[r2SCAN] cubic niobium nitride [#225]: elastic tensor component C44 = 83.73 GPa, Voigt-Reuss-Hill Poisson ratio ν_VRH = 0.314, longitudinal sound velocity vl (polycrystalline) = 7.837 km s⁻¹, shear sound speed (polycrystalline) = 4.079 km s⁻¹, Debye temperature derived from elastic moduli = 616.1 K [experiment: C44 = 117 GPa (295 K, neutron scattering), Poisson's ratio = 0.26 (sound velocity), Debye temperature = 363 K (calorimetric, heat capacity); NbN (hexagonal epsilon-NbN, P63/mmc): longitudinal speed of sound = 8.77 km/s (ceramic, 300 K, ultrasonic interferometry), transverse speed of sound = 4.91 km/s (ceramic, 300 K, ultrasonic interferometry)]
[MACE-MPA-0 (machine-learned potential)] InAl3SbAs3 [R3m]: formation energy per atom = -0.31 eV per atom
[rev-vdW-DF2] trigonal W3MoSSe7 [#156], +2% (0001) biaxial strain: a-axis lattice constant = 3.350 Å, lattice parameter c = 25.76 Å, density = 8.173 g/cm³, mean nearest-neighbour distance = 2.537 Å, d_min(S–first shell) = 2.450 Å, distance from sulfur to the furthest atom in its first coordination sphere = 2.450 Å
[PBEsol] YScAuGa [P-43m], +0.8% biaxial strain in the (001) plane: density = 8.097 g/cm³, mean nearest-neighbour distance = 2.954 Å, d_min(Au–first shell) = 2.940 Å, distance from gold to the furthest atom in its first coordination sphere = 3.031 Å, perpendicular strain ε⊥ along the (001) normal = -1.374 %
[PET-MAD-S 1.6+D3(BJ) (machine-learned potential)] Sr2InTaN4 [C2/m]: bulk modulus K = 161 GPa
[PBE] Ag4CuPdIn2 [Pmm2]: bulk modulus K = 94 GPa
[r²SCAN+D3(BJ)] monoclinic lithium sulfate: average electron effective mass = 0.63 m0
[AM05] monoclinic niobium dioxide [#12], biaxially strained by +2.4% in the (100) plane, cell otherwise fixed: average DOS within approximately ±0.4 eV of the Fermi level = 0.294 states/eV per atom